Computed values

1. Fe1 Ir4 Ti1 Zn2 in #123: DFT-r2SCAN d ln M/d ln V 0.44, bulk modulus 249 GPa
2. Al2 Cr1 Pd1 in #123: DFT-r2SCAN d ln M/d ln V 0.86, bulk modulus 129 GPa
3. VOTe in Pmmn: r2SCAN+rVV10 d ln M/d ln V 0.27, bulk modulus 37.3 GPa
4. Cr1 Sb2 Se4 in #12: r2SCAN+rVV10 d ln M/d ln V 0.04, bulk modulus 25.9 GPa
5. Ag3 Mn1 Se4 in #121: r2SCAN+rVV10 d ln M/d ln V 1.13, bulk modulus 54.9 GPa
6. FeRhF in P2/m: DFT-r2SCAN d ln M/d ln V 0.29, bulk modulus 126 GPa
7. Ti6VSb in Amm2: DFT-r2SCAN d ln M/d ln V 1.64, bulk modulus 109 GPa
8. Ba1 F1 Rh1 Sb1 in #129: DFT-r2SCAN d ln M/d ln V 3.40, bulk modulus 59.3 GPa
9. Ir1 Ni3 Pt4 in #139: DFT-r2SCAN d ln M/d ln V 1.58, bulk modulus 252 GPa
10. Co1 Ir2 in #8: DFT-r2SCAN d ln M/d ln V 0.83, bulk modulus 308 GPa
11. Co16 Ni13 in #217: DFT-r2SCAN d ln M/d ln V 0.61, bulk modulus 209 GPa
12. NiPd6Zn2 in Fmmm: DFT-r2SCAN d ln M/d ln V 0.56, bulk modulus 168 GPa
13. ScNiRhGa in F-43m: DFT-r2SCAN d ln M/d ln V 5.68, bulk modulus 155 GPa
14. Fe4 Pt1 Ta1 in #216: DFT-r2SCAN d ln M/d ln V 0.83, bulk modulus 213 GPa
15. Fe3 S8 in #148: DFT-r2SCAN d ln M/d ln V 0.42, bulk modulus 106 GPa
16. Mg3Mn4S8 in C2/m: DFT-r2SCAN d ln M/d ln V 0.20, bulk modulus 72.7 GPa
17. Mn2Pt4Zn3 in C2/m: DFT-r2SCAN d ln M/d ln V 0.41, bulk modulus 171 GPa
18. Ir1 Ta2 Ti1 in #131: DFT-r2SCAN d ln M/d ln V 1.33, bulk modulus 232 GPa
19. Ge1 Sb2 Ti8 in #12: DFT-r2SCAN d ln M/d ln V 2.41, bulk modulus 117 GPa
20. Fe1 Ru4 V3 in #166: DFT-r2SCAN d ln M/d ln V 2.24, bulk modulus 252 GPa
21. Co1 Ga4 Rh5 in #123: DFT-r2SCAN d ln M/d ln V 0.31, bulk modulus 209 GPa
22. Al9 Ba1 Fe2 in #191: DFT-r2SCAN d ln M/d ln V 2.74, bulk modulus 79.0 GPa; vs measured: bulk modulus 75 GPa (295 K, synchrotron powder XRD to 7 GPa)
23. Co4 Fe1 Ga2 V1 in #166: DFT-r2SCAN d ln M/d ln V 0.80, bulk modulus 195 GPa
24. VNi4Al3 in P4/mmm: DFT-r2SCAN d ln M/d ln V 10.2, bulk modulus 181 GPa